Crystal & Space group & Case & Method & Remark & Highest zone-center phonon frequency [cm-1] & observed \\
\hline
Zn2Ag3Ca & #191 & - & PBEsol & without LO-TO splitting & 216 & - \\
BaGeN2 & #129 & - & PBEsol & without LO-TO splitting & 687 & - \\
La4GaPS2 & P2/m & - & PET-OMat-S (machine-learned potential) & without LO-TO splitting & 251 & - \\
Hg4MgSe4Te & #119 & - & PBEsol & without LO-TO splitting & 272 & - \\
SrPtGa2 & R-3m & - & PBEsol & without LO-TO splitting & 190 & - \\
GeCu2O4 & #15 & +2.4% axial strain along [100] at fixed cross-section & r²SCAN & without LO-TO splitting & 758 & - \\
cubic BAs & F-43m & +2% biaxial strain in the (110) plane & PET-OMat-S (machine-learned potential) & without LO-TO splitting & 676 & unstrained BAs (zinc blende, F-43m): highest zone-centre phonon = 697.7 cm⁻¹ (single crystal, Raman spectroscopy) \\
In2S & #63 & - & HSE06 & without LO-TO splitting & 151 & - \\
ZnSiN2 & R3m & at 9 GPa & PBEsol & without LO-TO splitting & 1038 & - \\
AlGa5N4As2 & #156 & - & MACE-MPA-0 (machine-learned potential) & without LO-TO splitting & 519 & - \\
Pt2ZrSSe5 & #156 & - & r²SCAN+D3(BJ) & without LO-TO splitting & 317 & - \\
AlTlCl2F4 & #12 & - & PET-MAD-S 1.6 (machine-learned potential) & without LO-TO splitting & 645 & - \\